Simulation summary

Formula; Symmetry; System; Method; Remark; Calculated energy band gap [eV]; expt.
Al2Ga2NPAs2; C2, #5; -; rSCAN; -; 0.87; -
VW; -; film, in (001) orientation,, slab thickness ca. 9 Å, Miller indices {110} in the underlying cubic lattice, Cr substitution at the outermost V positions; r²SCAN; -; 0.00; -
NiPd3Ge4; Cc, #9; -; r²SCAN; -; 0.00; -
NiHfAs2(001) surface; Pnma, #62; d_slab = 13.0 Å; LDA; -; 0.00; -
Ti2TaNb8(100) surface; C2/m, #12; d_slab = 11.6 Å; r2SCAN+D3(BJ)-ATM; -; 0.00; -
ScZr2N3; -; film, in (10-10) orientation,, slab thickness ca. 11 Å, Miller indices {211} in the underlying cubic lattice, P substitution at the outermost N positions; HSE; -; 0.00; -
Pd5Se(010) surface; C2/m, #12; d_slab = 8.7 Å; LDA; -; 0.00; -
Zr4CuAs(101) surface; P4/mcc, #124; d_slab = 4.1 Å; LDA; -; 0.00; -
Mn3Si; Pmmn; -; HISS; -; 0.00; Mn3Si (Fm-3m): band gap = 0 eV (a metal, no gap)
Mg2HgZnS4; I-42m, #121; -; SOGGA; -; 1.72; -
Ag3PTe4; Pmn21; (100) surface, 8.7 Å film; HISS; -; 1.83; -
B4AlP3As2; Imm2, #44; -; LDA; -; 0.40; -
C15 TaV2; -; -; r²SCAN; -; 0.00; band gap = 0 eV (C-15, a metal, no gap)
TiNb2Mo3(010) surface; Amm2, #38; d_slab = 4.6 Å; r2SCAN+D3(BJ); -; 0.00; -
HfNbN2; Pbcm; (010) surface, 10.5 Å film; HSE; -; 0.00; -
MgY2F8(001) surface; C2/m, #12; d_slab = 4.3 Å; HISS; -; 10.42; -
SrNi2Ga2; I4/mmm; -; N12; -; 0.00; -
CoPt2Cu2; R3m; (11-20) surface, 6.7 Å film; GGA-PBEsol; -; 0.00; -
CaGa4; C2/m, #12; -; r²SCAN; -; 0.00; -
Ba2SrAg(010) surface; Pnma, #62; d_slab = 5.5 Å; GGA-PBEsol; -; 0.00; -
MgSc5CuNi5; Cm; -; GGA-PBEsol; -; 0.00; -
AgAlTe2; P-4m2; -; HSE; -; 1.47; AgAlTe2 (I-42d): band gap = 2.3 eV
InGa4AlAs3N3; P1, #1; -; r2SCANh; -; 0.69; -
NiO2F(110) surface; C2221, #20; d_slab = 7.9 Å; HSE; doubtful: the run may have ended in a false, metastable or unconverged electronic or spin state; 0.00; -
Sc5Ru4Au(110) surface; P4/mmm, #123; d_slab = 4.5 Å; HSE; -; 0.00; -
Na4MgGe2Se6; C2, #5; -; M05; -; 3.82; band gap = 2.53 eV
CsCuCdS2; Cmme, #67; -; GW (G0W0 from PBEsol); -; 3.09; -
AgCuSn; F-43m; (110) surface, 10.7 Å film; r²SCAN; -; 0.00; -
Fe3Pt2Ni; P4/mmm, #123; -; HISS; -; 0.00; -
LaGaSe2(110) surface; Pmc21, #26; d_slab = 10.2 Å; HSE; -; 1.32; -
RuO3(11-20) surface; P6322, #182; d_slab = 11.8 Å; HSE; -; 0.00; -
InAlBP3; P3m1, #156; -; HSE; -; 0.89; -